Simulation summary

crystal	symmetry	system	functional	remark	result	measured
SnSi₅	P3m1, trigonal	ε_biax = -1.5% in the (0001) plane	HSE	-	calculated smallest direct gap 1.241 eV; energy relative to the unstrained cell 6.507 meV/atom; mean in-plane stress, positive in tension -3.151 GPa	-
Mg₂Cd₂HgSeTe₄	Cm, monoclinic	ε_biax = -2% in the (010) plane	HSE	-	calculated smallest direct gap 1.571 eV; energy relative to the unstrained cell 5.540 meV/atom; mean in-plane stress, positive in tension -1.326 GPa	-
LiBaSeH	P4/nmm	-	HSE	-	calculated smallest direct gap 2.975 eV; hole mass (harmonic mean over directions) 0.524 m_e	-
SnPtSe₄	Imma, orthorhombic	-	HSE12	-	calculated smallest direct gap 1.327 eV	-
Cs₂SrMg₂S₄	C2/m, monoclinic	+1.6% biaxial strain in (001), no Poisson relaxation	DD-PBE0	-	calculated smallest direct gap 4.584 eV	-
N2H8AtCl	F-43m	at 6 GPa	BEEF-vdW	-	calculated smallest direct gap 4.312 eV	-
KInS₂	I4̄m2, tetragonal	-	WC	-	calculated smallest direct gap 1.583 eV	-
AuSbO₄	C2/c, monoclinic	-	DSH+SOC	-	calculated smallest direct gap 5.084 eV	-
GeSb₂S₂Te₂	R3m, rhombohedral	-	r2SCAN+rVV10	doubtful: the gap is so narrow that the bands may be crossed or inverted	calculated smallest direct gap 0.022 eV	-
CdZn₃S₄	P3m1, trigonal	-	HSE	-	calculated smallest direct gap 2.711 eV	Cd0.25Zn0.75S (alloy, P63mc): band gap = 3.2 eV (film, optical absorption)
HgCdTe₂	Cm, monoclinic	-	r2SCAN0	-	calculated smallest direct gap 1.529 eV	-
YSc₃C₂Se₂	P3m1, trigonal	-	HISS	doubtful	calculated smallest direct gap 1.614 eV	-
Cd2AlBiO6	R3	on the lattice of Mg2AlBiO6	HSE	-	calculated smallest direct gap 2.651 eV	-
K2YBiTe4	P2/m	-	B3PW91	-	calculated smallest direct gap 2.619 eV	-
PbSc₂GeO₆	R3, rhombohedral	keeping the PbSc₂SnO₆ lattice	HSE	-	calculated smallest direct gap 3.506 eV	-
MgCdSSe	R3m, rhombohedral	-	DFT-LDA	-	calculated smallest direct gap 1.270 eV	-